Simulation summary

r²SCAN+U gives Bi2MnO4 (space group P21/c) a volume per atom of 16.3 A^3/atom.
DFT (r2SCAN) gives V<sub>3</sub>GaB<sub>8</sub> (space group #187) a volume per atom of 8.5 A^3/atom.
DFT (r2SCAN) gives Pb<sub>2</sub>Ac<sub>2</sub>O<sub>7</sub> (space group #227) a volume per atom of 16.1 A^3/atom.
r²SCAN+rVV10 predicts that Bi<sub>2</sub>OI<sub>4</sub> (space group #2) has a volume per atom of 37.1 A^3/atom.
When AlWO4 (C2/m) is measured, the volume is 9.78 Å³/atom (diffraction). DFT (r2SCAN) gives AlWO4 (space group Immm) a volume per atom of 9.9 A^3/atom.
optB86b-vdW predicts that W2SiS6 (space group P-3m1) has a volume per atom of 18.1 A^3/atom.
As measured, AgInO2 (R-3m) has a volume of 14.63 Å³/atom (diffraction). hybrid DFT (HSE06) gives delafossite AgInO<sub>2</sub> a volume per atom of 14.8 A^3/atom.
In experiments on CdTe (F-43m), the volume is 34.01 Å³/atom (diffraction). r²SCAN+rVV10 gives rock-salt CdTe (space group #225) a volume per atom of 27.7 A^3/atom.